| Compound | Space group | System | Method | Calculated band gap [eV] | experiment |
|---|---|---|---|---|---|
| half-Heusler ZrNiSn | F-43m | geometry: r2SCAN | LC-ωPBE | 4.0 | band gap = 0.5 eV (half-Heusler, single crystal, angle-resolved photoemission spectroscopy) |